{"formula": "chalcopyrite AgFeSe₂", "case": "on the r2SCAN structure", "xc": "HSE06 hybrid DFT", "computed band gap [eV]": 1.7, "lab value": "band gap = 0.23 eV (chalcopyrite)"}
{"formula": "NaCl-type ytterbium phosphide", "xc": "rev-vdW-DF2", "bulk modulus [GPa]": 70, "lab value": "bulk modulus = 104 GPa (295 K, synchrotron powder X-ray diffraction under pressure)"}
{"formula": "LiAlO2", "sg": "P41212", "xc": "rVV10", "longitudinal speed of sound [km/s]": 8.03, "transverse speed of sound [km/s]": 4.49, "Debye temperature [K]": 673, "lab value": "LiAlO2 (phase not stated): Debye temperature = 676 K (calorimetric, low-temperature heat capacity)"}
{"formula": "Magnéli phase tetravanadium heptoxide", "xc": "GGA-PBE", "net moment [μB/atom]": 0.5}
{"formula": "B2 LuIr", "sg": "Pm-3m", "xc": "r2SCAN+rVV10", "spin moment of Ir [μB]": 0.00}
{"formula": "B19 TiPt", "xc": "SCAN", "lattice constant a [Å]": 4.572, "lattice constant b [Å]": 2.748, "lattice constant c [Å]": 4.820, "lab value": "a = 4.592, b = 2.761, c = 4.838 Å (powder, on the paper's own axes)"}
{"formula": "xenotime ytterbium phosphate", "xc": "vdW-DF3-opt2", "volume [Å³/atom]": 12, "lab value": "volume = 11.52 Å³/atom (diffraction)"}
{"formula": "L12 TmIn₃", "xc": "GGA-PBEsol", "volume [Å³/atom]": 23, "lab value": "volume = 23.72 Å³/atom (diffraction)"}